Computed values

| formula | symmetry | system | functional | remark | result | observed |
|---|---|---|---|---|---|---|
| C20H17N3O3 | P1 | at 4 GPa | r2SCAN+D3(BJ) | doubtful | hole effective mass (harmonic mean over directions) 3.157 m0 | - |
| Ba3In2O6 | I4/mmm | +1.5% uniaxial strain along [100] | optB88-vdW | - | hole effective mass (harmonic mean over directions) 1.022 m0 | - |
| C2H4N2S2 | P21/c | at 3 GPa | DFT (LDA) | doubtful | hole effective mass (harmonic mean over directions) 2.185 m0 | - |
| Cd1 Hg2 Mg1 S4 | R3m | - | HLE17 | - | hole effective mass (harmonic mean over directions) 0.412 m0 | - |
| Mg3Cd2HgTe6 | Cm | +1.5% uniaxial strain along [100] | DFT-r2SCAN | - | hole effective mass (harmonic mean over directions) 0.350 m0; E_strain 0.899 meV per atom; σ_uniaxial (tensile > 0) 0.579 GPa | - |
| Pb3 S1 Te2 | P3m1 | - | PBEsol+D3(BJ) | - | hole effective mass (harmonic mean over directions) 0.339 m0 | - |
| In4 S4 Si1 | Cc | uniaxial strain ε = -1% along [010] | DFT-PBEsol | - | hole effective mass (harmonic mean over directions) 0.276 m0; E_strain 0.207 meV per atom; σ_uniaxial (tensile > 0) -0.248 GPa | - |
| TaVO5 | Pmc21 | +3% biaxial strain in the (001) plane | LAK | doubtful | hole effective mass (harmonic mean over directions) 5.434 m0 | - |
| C1 N1 Na1 O1 | R3m | -1.2% isotropic strain within the (0001) plane | DFT-PBEsol | - | hole effective mass (harmonic mean over directions) 2.384 m0; E_strain 0.747 meV per atom; avg. in-plane stress (+ = tension) -0.492 GPa | - |
| Br6 C4 | C2/m | - | rVV10 | - | hole effective mass (harmonic mean over directions) 1.430 m0 | - |
| Kr | Im-3m | at 2 GPa | TASK | doubtful | hole effective mass (harmonic mean over directions) 1.795 m0 | - |
| Al5 In1 N6 | P3m1 | -3% isotropic strain within the (0001) plane | DFT-PBEsol | - | hole effective mass (harmonic mean over directions) 0.740 m0; E_strain 27.14 meV per atom; avg. in-plane stress (+ = tension) -13.38 GPa | - |
| S1 Sn1 | P2_1/m | - | r2SCAN+rVV10 | - | hole effective mass (harmonic mean over directions) 0.163 m0 | S1 Sn1 (orthorhombic, Pnma): hole mass = 0.95 m_e (density-of-states) |
| C4H21NO6 | P21/m | at 0.5 GPa | TASK | doubtful | hole effective mass (harmonic mean over directions) 5.774 m0 | - |
| Ge1 S4 Si1 | I-4 | -1% isotropic strain within the (100) plane | DFT-PBEsol | doubtful | hole effective mass (harmonic mean over directions) 1.042 m0 | - |
| β-Ga2Se3 | - | - | DFT-r2SCAN | - | hole effective mass (harmonic mean over directions) 0.405 m0 | - |
| C10H2I2O2S2 | P2_1/c | - | r2SCAN+D4 | - | hole effective mass (harmonic mean over directions) 1.466 m0 | - |
| C2H8BrN | C2/m | lattice fixed to that of C2H8IN | r2SCAN+D3(BJ) | doubtful | hole effective mass (harmonic mean over directions) 2.698 m0 | - |
| SrCaSn2O6 | Pmn21 | - | DFT-r2SCAN | - | hole effective mass (harmonic mean over directions) 2.491 m0 | - |
| C12 O12 Ru4 S4 | I-43m | - | r2SCAN+rVV10 | doubtful | hole effective mass (harmonic mean over directions) 7.446 m0 | - |
| C4H4GaI3N2 | P-1 | -3.6% isotropic strain within the (010) plane | rVV10 | doubtful | hole effective mass (harmonic mean over directions) 1.327 m0 | - |
| InSbSSe2 | P3m1 | -0.5% uniaxial strain along [11-20] | OFR2 | - | hole effective mass (harmonic mean over directions) 0.524 m0; median of the energy distribution of optical transitions 3.132 eV | - |
| Ba2Bi2O5 | P21/c | at 3 GPa | DFT-PBEsol | - | hole effective mass (harmonic mean over directions) 1.341 m0 | - |
| cubic CsPbBr3 | Pm-3m | uniaxial strain ε = +0.5% along [110] | DFT-r2SCAN | - | hole effective mass (harmonic mean over directions) 0.178 m0; E_strain 0.042 meV per atom; σ_uniaxial (tensile > 0) 0.081 GPa | unstrained CsPbBr3 (Pnma): hole mass = 0.26 m_e (angle-resolved photoelectron spectroscopy) |
| Li1 Lu1 O2 | I4_1/amd | +1.5% isotropic strain within the (110) plane | TASK | - | hole effective mass (harmonic mean over directions) 1.077 m0 | - |
| Al1 As1 Ga5 P5 | P3m1 | - | DFT (LDA) | - | hole effective mass (harmonic mean over directions) 0.232 m0 | - |
| Zn6MnO8 | Fm-3m | - | vdW-DF2 | - | hole effective mass (harmonic mean over directions) 0.952 m0; maximum spin magnetic moment on a single atom 2.693 μ_B | - |
| zinc-blende CdS | F-43m | - | DFT-PBEsol | - | hole effective mass (harmonic mean over directions) 0.270 m0; Voigt–Reuss–Hill shear modulus 17.66 GPa; E_Hill 48.37 GPa; elastic stiffness c11 74.67 GPa; elastic stiffness c12 55.47 GPa | CdS (P63mc): Young's modulus = 42 GPa; CdS (hexagonal, P63mc): shear modulus = 15 GPa (polycrystal, 293 K); CdS (wurtzite, P63mc): hole mass = 0.8 m_e |
| K2NiF4-type Ca2GeO4 | - | +1.5% isotropic strain within the (100) plane | PBEsol+D3 | - | hole effective mass (harmonic mean over directions) 1.248 m0 | - |
| Nb1 O4 Tl1 | P2/c | - | vdW-DF2 | doubtful | hole effective mass (harmonic mean over directions) 1.660 m0 | - |
| Mg1 Pb1 S2 | P3m1 | at 2 GPa | DFT-PBEsol | - | hole effective mass (harmonic mean over directions) 0.588 m0 | - |
| Br2 Cl4 Se1 Tl2 | I4/mmm | (001) plane strained biaxially by +3%, remaining dimensions unchanged | TM | - | hole effective mass (harmonic mean over directions) 2.091 m0 | - |